DFT results

When As4Hg2PbSn in I-42m (on the lattice of Hg2SnGeAs4) is calculated with r2SCAN+SOC, the N(E) within ~0.2 eV of E_F is 0.092 states/eV per atom.

We ran HSE on RbKNaSb in P63mc and found that its calculated band gap is 0.86 eV.

When ordered Hg0.2Zn0.8S0.8Se0.2 in Imm2 is calculated with GGA-PBEsol, the transverse acoustic velocity v_T in polycrystalline form is 2.313 km s⁻¹ and the θ_D from the mean sound velocity is 280.0 K.

When Ca2HP in P-3m1 is calculated with r²SCAN, the wavenumber of the lowest-lying optical phonon at the Brillouin zone centre (negative if imaginary) is -451.1 cm⁻¹.

When LiNaO4Te in I-4 (+0.8% uniaxial strain along [110]) is calculated with PET-OMAD-S (machine-learned potential), the wavenumber of the lowest-lying optical phonon at the Brillouin zone centre (negative if imaginary) is 143.8 cm⁻¹.

We ran TPSS on InGa in Fd-3m and found that its N(E) within ~0.2 eV of E_F is 0.457 states/eV per atom.

When Ga2HfW5 in P-4m2 is calculated with GGA-PBEsol, the compression modulus is 242 GPa.

We ran r2SCAN+SOC on C2Ti3 in P-3m1 (on the lattice of Zr3C2) (remark: doubtful: a control may not isolate what it is meant to, or may not be quite as described) and found that its N(E) within ~0.2 eV of E_F is 0.625 states/eV per atom.

When 2H delafossite AgAlO2 (+3% uniaxial strain along [0001], other dimensions held) is calculated with r²SCAN (remark: without LO-TO splitting), the ω_max(Γ) is 776 cm⁻¹. Experiment gives unstrained AgAlO2 (3-layer polytype, R-3m) a highest zone-centre phonon of 711 cm⁻¹ (powder, Raman).

When CoLi2O2S2Sr2 in I4/mmm (+1.5% uniaxial strain along [001], other dimensions held) is calculated with HSE, the net spin moment is 0.30 μB/atom.

We ran DD-r2SCANH on Au3O6ScY2 in C2/m and found that its calculated band gap is 3.97 eV.

When Al6Co3NiTi2 in I4mm is calculated with GGA-PBEsol, the E_f is -0.55 eV atom⁻¹.

When Al8Ir2RhTi in P4/mmm is calculated with r2SCAN+D3(BJ)-ATM, the calculated band gap is 0.00 eV.

We ran LAK on HfNRu in P4/nmm and found that its N(E) within ~0.2 eV of E_F is 0.533 states/eV per atom.

When CsHO in Cmc21 is calculated with SOGGA11-X, the calculated lowest direct bandgap is 7.243 eV.

We ran r²SCAN on Al3P2Bi in P-4m2 and found that its D_calc is 4.076 g/cm^3, its mean nearest-neighbour distance is 2.478 angstrom, its lattice parameter along the a axis is 4.076 angstrom, its c-axis lattice parameter is 17.26 angstrom and its mean distance d_avg of the 4 nearest atoms from the Bi site is 2.666 angstrom.